We ran MACE-MPA-0 (machine-learned potential) on Ba2Zn4Bi3P (No. 21) (remark: doubtful: it relaxed to a cell whose proportions differ from the given one's by over 8%) and found that its bulk modulus is 45 GPa. When NaNCO (No. 160) (under 10 GPa pressure) is calculated with r²SCAN+rVV10, the average volume per atom is 11.0 Å^3/atom. As measured, NaNCO (R3m) at ambient pressure has a volume of 13.93 Å³/atom (diffraction). We ran HSE06+D3(BJ) on CdI2-type zirconium ditelluride (+4.5% uniaxial deformation along [1-100]) and found that its average volume per atom is 28.5 Å^3/atom. We ran optPBE-vdW on Ba4Po3Te (No. 221) and found that its hole effective mass mh* harmonically averaged over directions is 0.340 m₀, its Hill shear modulus is 15.82 GPa, its E_Hill is 39.81 GPa, its highest Gamma-point phonon wavenumber of the calculated cell is 90.65 cm-1, its E_mix (ref. BaPo and BaTe, both Fm-3m) is 2.597 meV atom⁻¹ and its VRH Poisson's ratio is 0.258. When NbAuAl (No. 107) is calculated with MACE-MPA-0 (machine-learned potential), the average volume per atom is 16.4 Å^3/atom. We ran PBEsol+SOC on MnAu5 (No. 189) and found that its net magnetic moment μ is 0.72 μB per atom. When Pd4CuAl3 (No. 123) is calculated with vdW-DF2, the mean density of states in a window of roughly ±0.2 eV centred on EF is 0.359 states/eV per atom. When AlGaTe3 (Cc) is calculated with LDA, the hole effective mass mh* harmonically averaged over directions is 0.595 m₀, the Hill shear modulus is 19.24 GPa, the E_Hill is 47.94 GPa, the highest Gamma-point phonon wavenumber of the calculated cell is 338.5 cm-1, the VRH Poisson's ratio is 0.246 and the polycrystalline longitudinal sound velocity is 3.297 km s⁻¹. When Zn2Ga3InO8 (No. 166) is calculated with GGA-PBEsol, the Hill shear modulus is 75.14 GPa, the E_Hill is 196.9 GPa, the elastic stiffness c11 is 281.7 GPa, the elastic stiffness c12 is 120.2 GPa and the elastic stiffness c13 is 108.7 GPa. When cesium hexafluorozirconate (No. 164) is calculated with HSE06+BSE, the electron–hole binding energy of the lowest direct excitonic state is 3.415 eV, the energy of the lowest optically active exciton is 6.713 eV and the refractive index at λ = 589 nm from the Bethe–Salpeter equation is 1.618. When Hf2TiSSe5 (No. 8) (under 6 GPa pressure) is calculated with r²SCAN+D3(BJ)-ATM, the average volume per atom is 21.1 Å^3/atom. When ZrNi2Si2 (No. 139) (+1.5% uniaxial deformation along [001]) is calculated with HSE, the average volume per atom is 13.5 Å^3/atom. As measured, unstrained ZrNi2Si2 (I4/mmm) has a volume of 13.61 Å³/atom (diffraction). We ran MACE-MPA-0 (machine-learned potential) on Hf2RhAg3 (No. 99) (remark: without LO-TO splitting) and found that its highest phonon wavenumber at q = 0 (without LO–TO splitting) is 157 cm-1. When BaMgZrSe4 (No. 125) ((001)-plane biaxial strain: +1.6%) is calculated with DSH, the calculated min. direct gap is 4.225 eV. We ran r²SCAN on Nb7Cu (P4/mmm) (on the lattice of Nb7Au) and found that its wavenumber of the lowest-lying optical phonon at the Brillouin zone centre (negative if imaginary) is 81.87 cm-1. When BaTa2S6 (No. 162) is calculated with LDA, the average volume per atom is 24.3 Å^3/atom. When Fe2O3 (R-3c) is calculated with r²SCAN (remark: doubtful: the run may have ended in a false, metastable or unconverged electronic or spin state), the mean density of states in a window of roughly ±0.2 eV centred on EF is 0.184 states/eV per atom, the spin polarization near the Fermi level is -100 % and the maximum atom-resolved spin moment is 0.919 μ_B. Experimentally, Fe2O3 (R-3c) has an ordered moment of 5 μB (α, corundum, for Fe, approximate, neutron diffraction). We ran PET-MAD-S 1.6 (machine-learned potential) on CsSrH2F (No. 123) (remark: without LO-TO splitting) and found that its highest phonon wavenumber at q = 0 (without LO–TO splitting) is 1057 cm-1. We ran GGA-PBEsol on In2BN2P (No. 44) and found that its bulk modulus is 137 GPa. We ran r²SCAN on vanadium aluminum carbide MAX phase (No. 194) (-2% uniaxial deformation along [11-20]) and found that its wavenumber of the lowest-lying optical phonon at the Brillouin zone centre (negative if imaginary) is 111.8 cm-1. When Sc3In2AgSe8 (No. 160) is calculated with GGA-PBEsol (remark: doubtful: the gap is so narrow that the bands may be crossed or inverted), the calculated VBM–CBM gap is 0.04 eV. When copper germanium sulfide (No. 44) is calculated with PET-OMAD-S (machine-learned potential), the average volume per atom is 17.9 Å^3/atom. When VMo3Cu4Al4 (No. 107) (under 8 GPa pressure) is calculated with GGA-PBEsol (remark: without LO-TO splitting), the highest phonon wavenumber at q = 0 (without LO–TO splitting) is 341 cm-1. We ran PET-OMat-S (machine-learned potential) on YCoGe (No. 129) and found that its highest Gamma-point phonon wavenumber of the calculated cell is 247.3 cm-1. We ran HSE on MgNb2Ir3 (No. 123) and found that its average volume per atom is 15.5 Å^3/atom. When Ru7Cu (Fm-3m) is calculated with PET-OMat-S (machine-learned potential), the bulk modulus is 270 GPa. We ran HSE on Rb2Na2HfTe4 (No. 21) and found that its average volume per atom is 43.8 Å^3/atom. We ran PET-OMat-S (machine-learned potential) on Zr2FeZn (No. 123) and found that its bulk modulus is 111 GPa. When TiPd4 (No. 87) is calculated with PET-MAD-S 1.6 (machine-learned potential), the bulk modulus is 160 GPa. We ran PET-OMat-S (machine-learned potential) on MnCoNiZn (F-43m) and found that its bulk modulus is 159 GPa. We ran r²SCAN+rVV10 on HfTi2S2Se4 (No. 156) and found that its average volume per atom is 22.2 Å^3/atom. We ran GGA-PBEsol on GaCoF6 (No. 148) and found that its wavenumber of the lowest-lying optical phonon at the Brillouin zone centre (negative if imaginary) is 123.1 cm-1.